DFT results

Within r2SCAN, Cs2CuAuO2 in No. 69 is found to have a D_calc of 6.01 g cm⁻³, an E_compound − E_competing phases of -3 meV per atom and a cohesive energy of the solid of 3.41 eV atom⁻¹. Within HSE06, Cu2AlBS4 in No. 82 is found to have an atomic volume of 16.4 Å3/atom. Li2PdO2 in No. 71 was studied in r2SCAN, where its D_calc equals 4.91 g cm⁻³, its E_compound − E_competing phases equals -37 meV per atom and its cohesive energy of the solid equals 4.08 eV atom⁻¹. Experiment gives it a density of 4.85 g/cm³ (Li2CuO2 type, single crystal, X-ray density, single-crystal X-ray diffraction). KCuMn3S4 in No. 67 was studied in r2SCAN, where its atomic volume equals 25.4 Å3/atom. γ-CuBr in No. 216 was studied in r2SCAN, where its magnetization M equals 0.00 μB per atom. Rb2CrVCl6 in No. 139 was studied in r2SCAN+rVV10, where its largest site-resolved magnetic moment equals 3.40 μ_B, its μ_0M_s equals 0.00 T and its energetic preference for ferromagnetism over the lowest-lying alternative ordering equals -39.8 meV per magnetic atom. Within r2SCAN, B2 NaCl is found to have a formation energy from the elements of -1.94 eV atom⁻¹. In the lab, NaCl (Fm-3m) shows a formation enthalpy of -411 kJ/mol (298 K, thermochemical table). Sr2CoMnO5 in No. 46 was studied in r2SCAN+U, where its magnetization M equals 0.00 μB per atom.